Simulation summary

Calculations on Ba2InSbO6 [No. 123] with PBE+D3(BJ) yield a Hill-averaged shear modulus GH of 77.11 GPa, a polycrystalline Young's modulus (Hill) of 190.3 GPa, a C11 of 248.2 GPa, a C12 of 66.62 GPa, a C13 of 58.39 GPa and a C33 of 212.2 GPa.

With r2SCAN, we obtain for LaThW2B8 [No. 38] an a-axis lattice constant of 3.747 Å, a length of lattice vector b of 7.557 Å, a lattice parameter c of 9.719 Å, a density of 9.957 g cm⁻³, a mean NN distance of 2.060 Å and a minimum first-shell coordination distance d_min of B of 1.743 Å.

With GFN1-xTB (tight binding), we obtain for Ti5C2N3 [I4/mmm] (-3% uniaxial strain along [001]) a V/N of 9.3 Å3/atom.

With PBEsol, we obtain for NbCrN2 [No. 123] (ε = +3% along [100], all other strain components zero) a mean NN distance of 2.113 Å, a minimum first-shell coordination distance d_min of Nb of 2.113 Å and a longest Nb–X distance (X = first-shell neighbor) of 2.171 Å.

Calculations on Ti2WGe6 [No. 21] with PBEsol yield a V/N of 15.2 Å3/atom.

Calculations on Ca5Mg4Co2 [No. 55] with PBE yield an E_form of 0.09 eV atom⁻¹.

Calculations on RuSi2 [No. 225] with optB88-vdW yield a V/N of 15.5 Å3/atom.

With rev-vdW-DF2, we obtain for Ge8Se3Te5 [Cm] (+3% biaxial strain in the (001) plane) (remark: doubtful: the gap is so narrow that the bands may be crossed or inverted) a calculated band gap of 0.05 eV.

Calculations on antifluorite dirubidium sulfide (at p = 3 GPa) with PBE+D3(BJ) yield a lowest zone-centre optic mode frequency (negative when imaginary) of 100.2 1/cm, a mean clamped-ion dielectric constant of 3.300, a n∞ (orientational average) of 1.817 and a linear birefringence (e-ray index minus o-ray index) of 0.000.

With GW (G0W0@PBE), we obtain for InGaN2 [P3m1] a calculated band gap of 0.95 eV. In the lab, In0.5Ga0.5N (alloy, wurtzite, P63mc) shows a band gap of 1.75 eV (film, 295 K, optical absorption).

With MACE-MPA-0 (machine-learned potential), we obtain for SrPbHf2O6 [No. 25] an E_form of -3.12 eV atom⁻¹.

With PBE+D3(BJ), we obtain for GaAlNAs [No. 160] (-1% axial strain in the [0001] direction) a mean density of states in a window of roughly ±0.2 eV centred on EF of 0.141 states/eV per atom.

Calculations on TiSi3O8 [No. 12] with LDA yield a calculated band gap of 1.62 eV.

With PBE, we obtain for BaInSb [No. 109] a mean density of states in a window of roughly ±0.2 eV centred on EF of 0.480 states/eV per atom.

With MACE-MPA-0+D3(BJ) (machine-learned potential), we obtain for GaAl6P7 [No. 160] (+1% axial strain in the [1-100] direction) an E_strain of 0.743 meV atom⁻¹ and a σ (uniaxial, tension positive) of 1.186 GPa.

Calculations on Mo2SSe3 [No. 156] with LDA yield a calculated band gap of 0.63 eV.

Calculations on Ga4P3 [No. 166] with optB88-vdW (remark: doubtful) yield a mean density of states in a window of roughly ±0.2 eV centred on EF of 0.320 states/eV per atom.

With HSE06, we obtain for Cs2SnI6 (cesium hexaiodostannate(IV)) [No. 225] (-1% axial strain in the [001] direction) a calculated band gap of 0.71 eV.

Calculations on ScPb2BiO6 [No. 38] with PBE yield an E_form of -1.56 eV atom⁻¹.

Calculations on Ge3Sn [P-4m2] (+1.2% uniaxial strain along [110]) with PBE yield an a-axis lattice constant of 4.250 Å, a lattice parameter c of 5.987 Å, a density of 5.170 g cm⁻³, a mean NN distance of 2.571 Å, a minimum first-shell coordination distance d_min of Ge of 2.543 Å and a longest Ge–X distance (X = first-shell neighbor) of 2.658 Å.

Calculations on CdMgSe2 [No. 156] with HSE06@PBE yield a calculated smallest direct gap of 2.235 eV.

Calculations on Nb6As5P [No. 5] (biaxially strained by +3% in the (001) plane) with PBE yield a V/N of 18.2 Å3/atom.

With PBE+U, we obtain for 1:2 ordered perovskite Sr3NiTa2O9 an a-axis lattice constant of 5.698 Å and a lattice parameter c of 7.014 Å.

With PBE0@PBE, we obtain for Rb2SrPbBr6 [No. 14] a calculated smallest direct gap of 4.067 eV.